Within r²SCAN, hexagonal Fe6SiGe2 [P-62m, #189] (remark: without LO-TO splitting) is found to have a top zone-centre optical mode of 444 cm⁻¹.

Within TASK, trigonal NaLiZnSe2 [P3m1, #156] is found to have a conduction-band effective mass of 0.22 m_0.

Within PBEsol, hexagonal LaZn2Ga3 [P6/mmm, #191] is found to have an intrinsic resistivity at 300 K of 18.5 μΩ cm.

Within HSE06, monoclinic CuAgGa2Br8 [C2, #5] is found to have a formation enthalpy of -0.90 eV/atom.

Within LDA, CuFeSe2 [P-4m2] (remark: not the ground state) is found to have a calculated VBM–CBM gap of 0.00 eV.

cubic K2TaRuO6 [Fm-3m, #225] was studied in TPSS, where its net spin moment equals 0.21 μB per atom.

cubic Sc3ZrO [Pm-3m, #221] was studied in PET-OMAD-S (machine-learned potential), where its bulk modulus B equals 86 GPa.

Within HSE12s, orthorhombic copper dialuminide [Cmcm, #63] (constrained to the RhAl2 lattice) is found to have a density of states within about 0.2 eV of the Fermi energy of 0.309 states/eV per atom.

Within PBEsol+SOC, Nb7Pt [I4/mmm] (on the lattice of V7Pt) is found to have a density of states within about 0.2 eV of the Fermi energy of 0.660 states/eV per atom.

orthorhombic ordered InSe0.5S0.5 [Pmn21, #31] was studied in r²SCAN, where its wavenumber of the lowest-lying optical phonon at the Brillouin zone centre (negative if imaginary) equals 38.25 cm⁻¹, its isotropic average of the lattice thermal conductivity tensor at 300 K equals 4.637 W/(m·K) and its directionally averaged lattice thermal conductivity at 300 K without isotope scattering equals 4.670 W/(m·K).

RbK3Zn2Se4 [Cm] was studied in r2SCAN+D3(BJ), where its direction-averaged hole mass m_h (harmonic mean) equals 1.716 m_0 and its mixing energy relative to K2ZnSe2 and Rb2ZnSe2 in the Ibam structure equals 3.467 meV/atom.

Within PBEsol, triclinic ordered Li2SnSe1.5S0.5Te [P1, #1] is found to have a wavenumber of the lowest-lying optical phonon at the Brillouin zone centre (negative if imaginary) of 31.35 cm⁻¹, a relative permittivity ε_r (electronic contribution, averaged over directions) of 6.435 and a mean long-wavelength refractive index of 2.537.

Within LDA, rhombohedral GeSb2Se2Te2 [R-3m, #166] is found to have a density of states within about 0.2 eV of the Fermi energy of 0.120 states/eV per atom, a polycrystalline shear modulus in the Voigt-Reuss-Hill approximation of 34.81 GPa, an E_VRH of 87.24 GPa, a c11 of 102.4 GPa, a c12 of 24.13 GPa and a c13 of 47.91 GPa.

Within rVV10, trigonal ZrPt2SSe5 [P3m1, #156] (ε_[0001] = +2.25%, uniaxial) is found to have a density of states within about 0.2 eV of the Fermi energy of 0.127 states/eV per atom, an elastic strain energy of 1.171 meV/atom and an applied uniaxial stress (σ > 0 for tension) of 0.720 GPa.

CdZnSi2Sb4 [I-4] was studied in AM05, where its conduction-band effective mass equals 0.03 m_0.

rhombohedral CdLuAsS [R3m, #160] was studied in PBEsol, where its c13 equals 43.11 GPa, its c33 equals 87.10 GPa, its c44 equals 7.54 GPa, its Poisson's ratio from the Hill-averaged bulk and shear moduli equals 0.404, its polycrystalline longitudinal sound velocity equals 3.357 km/s and its aggregate shear-wave velocity V_S equals 1.345 km/s.

orthorhombic BeMg4Se3Te2 [Imm2, #44] was studied in r²SCAN, where its wavenumber of the lowest-lying optical phonon at the Brillouin zone centre (negative if imaginary) equals 39.56 cm⁻¹, its relative permittivity ε_r (electronic contribution, averaged over directions) equals 4.888 and its mean long-wavelength refractive index equals 2.211.

Within PBEsol, rhombohedral CdAl4As4Se [R3m, #160] is found to have a wavenumber of the lowest-lying optical phonon at the Brillouin zone centre (negative if imaginary) of 35.07 cm⁻¹, a relative permittivity ε_r (electronic contribution, averaged over directions) of 9.240, an isotropic average of the lattice thermal conductivity tensor at 300 K of 12.32 W/(m·K), a phonon thermal conductivity perpendicular to the c-axis at 300 K of 16.33 W/(m·K), a directionally averaged lattice thermal conductivity at 300 K without isotope scattering of 12.41 W/(m·K) and a mean long-wavelength refractive index of 3.040.

Within PBEsol, orthorhombic ordered AgSn0.5Ge0.5Te2 [Fmm2, #42] is found to have a formation enthalpy of -0.03 eV/atom.

triclinic ordered SeIBr0.75Cl0.25 [P1, #1] was studied in r2SCAN+D3(BJ), where its volume equals 36.9 Å³ per atom.

LaAlTe2 [Pm] was studied in MN15-L, where its conduction-band effective mass equals 0.36 m_0.

Within MS1, rhombohedral W2TiSi2C5 [R3m, #160] is found to have a density of states within about 0.2 eV of the Fermi energy of 0.335 states/eV per atom.

cubic ferrosoferric oxide (P = 20 GPa) was studied in CHGNet 0.3.0 (machine-learned potential), where its wavenumber of the lowest-lying optical phonon at the Brillouin zone centre (negative if imaginary) equals -749.8 cm⁻¹.

Within PBEsol, D019 WCo3 [P63/mmc] (remark: without LO-TO splitting) is found to have a top zone-centre optical mode of 310 cm⁻¹.

trigonal ordered In0.25Al0.75N [P3m1, #156] (biaxially strained by +0.8% in the (0001) plane) was studied in PBEsol, where its volume equals 11.8 Å³ per atom.

Within revPBE0, tetragonal Ga3NP2 [I-4m2, #119] (under uniaxial strain of -3% in the [001] direction, other dimensions fixed) is found to have a calculated lowest direct band-gap energy E_dir of 1.992 eV.

Within BEEF-vdW, ZrTeHCl [R3m] is found to have a wavenumber of the lowest-lying optical phonon at the Brillouin zone centre (negative if imaginary) of 127.0 cm⁻¹.

As measured, YCuS2 (Pnma) has a volume of 21.06 Å³/atom (diffraction). Within r²SCAN, trigonal YCuS2 [P3m1, #156] is found to have a volume of 20.2 Å³ per atom.

InAlB2P4 [Pm] was studied in GAM, where its formation enthalpy equals 0.27 eV/atom.

Within r2SCAN+SOC, rhombohedral ordered In0.75Al0.25P0.5As0.5 [R3m, #160] (remark: doubtful: it includes the strain energy of another functional's geometry) is found to have a formation enthalpy of -0.43 eV/atom.

orthorhombic K2Pt3Se4 [Fmmm, #69] (constrained to the Rb2Pt3Se4 lattice) was studied in r²SCAN, where its calculated lowest direct band-gap energy E_dir equals 1.346 eV.

ScInSSe [R3m] was studied in r²SCAN, where its calculated lowest direct band-gap energy E_dir equals 1.609 eV.